Calculated properties

- AgAl2S3I [Cm, no. 8], lattice fixed to that of AgGa2S3I: DD-r²SCANH calculated minimum direct band gap 3.730 eV
- RbH [R3m, no. 160]: M06-2X calculated minimum direct band gap 5.675 eV; vs measured: RbH (Fm-3m): optical gap = 4.91 eV (at an unstated temperature, by optical transmission)
- HgBe3S2Se2 [Pmm2, no. 25], (001) in-plane biaxial strain of +1.6%, no out-of-plane cell relaxation: GW (G0W0 from PBE) calculated minimum direct band gap 2.438 eV
- Zr3S2Se4 [P3m1, no. 156]: OFR2 calculated minimum direct band gap 1.080 eV
- ordered MgSe0.8Te0.2 [R3m, no. 160]: vdW-DF-cx calculated minimum direct band gap 1.526 eV
- RbSrSb [P4/nmm]: LDA calculated minimum direct band gap 0.954 eV
- In2Al3P2Sb3 [R3m], at 2 GPa: HSE06 calculated minimum direct band gap 0.535 eV
- RuBiSe [P2_1/c, no. 14]: HSE06 calculated minimum direct band gap 1.024 eV
- rock-salt YN, under uniaxial strain of +3% in the [001] direction: QSGW calculated minimum direct band gap 1.860 eV; vs measured: unstrained YN (Fm-3m): smallest direct gap = 1.45 eV (powder, optical absorption edge)
- ordered In0.5Ga0.5P0.75As0.25 [Cmm2, no. 35], lattice fixed to that of In2Ga2P3Sb: LDA (remark: doubtful: the gap is so narrow that the bands may be crossed or inverted) calculated minimum direct band gap 0.043 eV
- ordered In0.75Ga0.25P [P-4m2, no. 115]: HSEsol calculated minimum direct band gap 1.580 eV; vs measured: In0.75Ga0.25P (P63mc): band gap = 1.6 eV (nanostructure, 10 K, photoluminescence assigned to band-to-band emission)
- RbLiCdO2 [C2/m], +3% biaxial strain in the (001) plane: r²SCAN-L calculated minimum direct band gap 1.437 eV